First-principles data

Measurements on RbAuBr3 (C2/m) find a volume of 33.93 Å³/atom (diffraction). At the PBE level, RbAuBr3 (space group C2/m) shows a volume of 37 Å³ per atom.
At the PBEsol level, ordered BaCuP0.5Sb0.5 (space group P-6m2) ((0001) biaxial strain, ε = +1%) shows a volume of 26 Å³ per atom.
At the r2SCAN level, Ba3Zr2TiO9 (space group P4/mmm) (+1% [110] uniaxial strain) shows a volume of 14 Å³ per atom.
As measured, Ga2O3 (C2/m) has a volume of 10.44 Å³/atom (273 K, diffraction). At the PBE level, monoclinic Ga2O3 shows a volume of 11 Å³ per atom.
Measurements on ZrCl4 (P2/c) find a volume of 27.82 Å³/atom (diffraction). At the MACE-MPA-0+D3(BJ) (machine-learned potential) level, ZrCl4 (space group P2/c) shows a volume of 28 Å³ per atom.
In the lab, RhSb3 (Im-3) shows a volume of 24.59 Å³/atom (diffraction). At the LDA level, RhSb3 (space group Im-3) shows a volume of 24 Å³ per atom.
At the PBEsol level, Li2AuCl3 (space group P-3m1) shows a volume of 18 Å³ per atom.
At the PBEsol+U level, ordered Hf0.5Ti0.5O2 (space group P-4m2) shows a volume of 10 Å³ per atom.